[PBE+U] Ni2SeO6 [P42/mnm]: volume per atom = 10.1 Å^3/atom
[vdW-DF-cx] bismuth monotelluride [R-3m], under biaxial strain of -0.5% in the (0001) plane: volume per atom = 33.0 Å^3/atom; vs experiment: unstrained BiTe (P-3m1): volume 33.89 Å³/atom (diffraction)
[rev-vdW-DF2] B2NP [Pmm2], at 0.5 GPa: volume per atom = 12.3 Å^3/atom
[PET-OMAD-S+D3(BJ) (machine-learned potential)] In2Ga2SeTe3 [Fmm2], under biaxial strain of -2.25% in the (001) plane: volume per atom = 24.9 Å^3/atom